Computed values

compound	space group	system	functional	remark	result	experimental value
Pb6S2Se3Te	P-1	neutral Se vacancy (site 2 of 2), 36-atom cell, from the pure elements	r2SCAN+SOC	doubtful: it includes the strain energy of another functional's geometry	formation energy E$_{f}$ 2.1 eV	-
InGa2AlAs4	Pm	Ge substituting for Al, 1 in 4	r²SCAN	-	cell parameter a 7.104 angstrom; lattice constant b 4.083 angstrom; lattice parameter c 7.123 angstrom; average distance from the dopant site to its 4 nearest neighbors 2.512 angstrom; relative change in mean atomic volume 1.020 %	-
A15 Nb$_{3}$Te	-	magnesium-for-niobium substitution (MgNb), 1 out of 24	GGA-PBEsol	-	density of states N(E) averaged over approximately E$_{F}$ ± 0.4 eV 0.563 states/eV per atom	-
Ba3Ga5	P63/mmc	neutral Ba vacancy (18-fold site), 32-atom cell, Ga-rich	HSE	doubtful: it includes the strain energy of another functional's geometry	formation energy E$_{f}$ 0.0 eV	-
AuAg$_{3}$Se$_{2}$	#214	-	HSE	-	calculated largest energy gap near the Fermi level 0.850 eV; calculated gap between the highest occupied and lowest unoccupied levels 0.850 eV	band gap = 0.9 eV (powder, diffuse reflectance)
BaCu2Sb2Se6	P-1	(010) surface, 13.6 Å film	GGA-PBEsol	-	E$_{vac}$ − E$_{VBM}$ 5.3 eV	-
Cu2GaAlTe4	I-42m	Hg substituting for Cu, 1 in 8	r²SCAN	-	cell parameter a 6.137 angstrom; lattice parameter c 12.01 angstrom; average distance from the dopant site to its 4 nearest neighbors 2.804 angstrom; relative change in mean atomic volume 3.190 %	-
Pb3CdSSe3	-	sheet	HSE	doubtful	EA 3.2 eV	-